{"compound": "Cu₂CdSnTe₄", "space_group": "I4̄", "method": "HSE06 hybrid DFT", "calculated band gap [eV]": 0.5}
{"compound": "La4O4Se3", "space_group": "C2/m", "experiment": "La4O4Se3 (Amm2): optical gap = 1.9 eV (roughly, at an unstated temperature, by diffuse reflectance)", "method": "r2SCAN+rVV10", "calculated band gap [eV]": 1.5}
{"compound": "MgSO4", "space_group": "Cmcm", "method": "evGW0", "calculated band gap [eV]": 10.1}
{"compound": "Li₂Ni₃O₆", "space_group": "C2/m", "method": "r2SCANh", "calculated band gap [eV]": 0.5}